First-principles data

According to HSE06, WMoSiGe3 [Cm] has a formation energy of -0.1 eV per atom. According to LDA, BiMoN3 [Cmcm] (-3% biaxial strain in the (001) plane) has an elastic strain energy of 25.69 meV/atom and an average in-plane stress (tensile positive) of -10.57 GPa. According to HISS, the Sr-Zn-Au compound Sr$_4$ZnAu [P4/mmm] has a theoretical band gap E$_g$ of 0.0 eV. According to PBEsol, the thallium sodium copper oxide TlNa$_2$CuO$_2$ [I4mm] has a theoretical minimum direct band gap of 0.188 eV. At the HSE06 level, BaPtSn [P-6m2] shows a formation energy of -0.8 eV per atom. At the WC level, SiC [P4$_2$/mnm] (+0.8% biaxial strain in the (001) plane) shows an elastic strain energy of 1.596 meV/atom and an average in-plane stress (tensile positive) of 3.644 GPa. At the PET-OMat-S (machine-learned potential) level, the Mg-Ru-Sn compound MgRuSn [Pmmm] shows a softest optical mode frequency at q = 0 (negative if unstable) of 132.7 cm⁻¹. According to BEEF-vdW, InAlAsSb [Pmm2] (+1.2% uniaxial strain along [010]) has an atomic volume of 30 Å3/atom. According to PBEsol, the lithium oxide Li$_2$O [P4$_2$/mnm] (+1.5% uniaxial strain along [100]) (remark: without LO-TO splitting) has a top zone-centre optical mode of 695 cm⁻¹. As measured, unstrained Li2O (antifluorite, Fm-3m) has a highest zone-centre phonon of 520 cm⁻¹ (powder, Raman spectroscopy). At the r2SCAN+D3(BJ) level, CS$_{14}$ [R$\bar{3}$m] (at 1.5 GPa) shows a softest optical mode frequency at q = 0 (negative if unstable) of 35.81 cm⁻¹. At the HSE06 level, Lu$_2$BiAsO$_8$ [C2] (+2.4% biaxial strain in the (001) plane) (remark: doubtful: the cells may differ in a second way, such as a distortion that only some of them made, so their differences needn't come from the stated change) shows a theoretical minimum direct band gap of 3.009 eV. At the GLLB-SC level, the tin silicide SnSi$_5$ [I$\bar{4}$m2] shows a theoretical band gap E$_g$ of 0.6 eV.